Computed values

Ti-Zn-Ga compound Ti2ZnGa (P4/mmm, no. 123), ε_biax = +2.4% in the (001) plane
functional: AM05
calculated electronic band gap: 0.00 eV

Ru-Pt-Ni-Al compound Ru3PtNiAl5 (P4mm, no. 99)
functional: DFT-HSE06
calculated electronic band gap: 0.00 eV

Se2S (P1), -3.6% biaxial strain in the (001) plane, other dimensions held
functional: rev-vdW-DF2
calculated electronic band gap: 0.68 eV

lithium barium orthosilicate (I-42m, no. 121), ε_biax = +1% in the (100) plane
functional: evGW@r2SCAN
calculated electronic band gap: 7.76 eV

Ba4AsTe2Br (I4/mmm, no. 139), at the lattice parameters of Ba4SbTe2Br
functional: r2SCAN+D3(BJ)
calculated electronic band gap: 1.18 eV

Se3Te2 (Cc, no. 9), ε_biax = +1.2% in the (001) plane
functional: HSE06+D3(BJ)
calculated electronic band gap: 1.47 eV
lab value: Te0.4Se0.6 (alloy, P3121): band gap = 1.25 eV (film, transmittance and reflectance)

rorisite (CaFCl), ε_biax = +2.4% in the (001) plane
functional: DFT-r2SCAN
calculated electronic band gap: 6.32 eV

Hf9Pd11 (I4/m), at 4 GPa
functional: DFT-r2SCAN
calculated electronic band gap: 0.00 eV

Rb5AgAs2 (rubidium silver arsenide) (R-3m, no. 166)
functional: DFT-r2SCAN
calculated electronic band gap: 0.92 eV

CaTa7O9 (calcium tantalum oxide) (P4/mmm, no. 123), at the lattice parameters of BaTa7O9
functional: DFT-PBEsol
calculated electronic band gap: 0.00 eV

orthorhombic bismuth(III) selenide (Pnma, no. 62), -0.75% strain applied along the [010] axis
functional: r2SCAN0
calculated electronic band gap: 2.37 eV
lab value: unstrained Bi2Se3 (quintuple-layer structure, R-3m): band gap = 0.3 eV (ARPES)

Co-Pt-Ni compound CoPt2Ni8 (C2/m, no. 12)
functional: DFT-HSE06
calculated electronic band gap: 0.00 eV

WRuIr2O8 (tungsten ruthenium iridium oxide) (Cmm2, no. 35), +1% strain applied along the [100] axis
functional: DFT-r2SCAN
calculated electronic band gap: 0.00 eV

ordered ZrBr2.5Cl0.5 (Amm2, no. 38)
functional: rVV10
calculated electronic band gap: 0.00 eV

HgGaBr4 (mercury gallium bromide) (P-1, no. 2)
functional: DD-r2SCANH
calculated electronic band gap: 4.18 eV

ordered Sc3Te0.5Se0.5 (Amm2, no. 38), ε_biax = +1% in the (001) plane
functional: HISS+SOC
calculated electronic band gap: 0.00 eV